{"formula": "Fe₂Ge₃", "sg": "P4̄c2, No. 116", "xc": "revPBE+D3", "unit-cell edge length a [Å]": 5.468, "c lattice constant [Å]": 8.813, "experiment": "a = 5.599, c = 8.953 Å (single crystal, 298 K, single-crystal X-ray diffraction)"}
{"formula": "spinel CdCr₂O₄", "xc": "RPBE", "unit-cell edge length a [Å]": 8.761, "experiment": "a = 8.589 Å (cubic spinel, single crystal, 10 K, x-ray diffraction)"}
{"formula": "cubic Laves phase Ir₂La", "xc": "AM05", "unit-cell edge length a [Å]": 7.622, "experiment": "a = 7.686 Å (C15 Cu2Mg type)"}
{"formula": "CsDyTe₃Zn", "sg": "Cmcm, No. 63", "xc": "LAK", "unit-cell edge length a [Å]": 4.495, "b lattice parameter [Å]": 17.163, "c lattice constant [Å]": 11.867, "experiment": "a = 4.384, b = 16.709, c = 11.619 Å (153 K, diffraction, on the paper's own axes)"}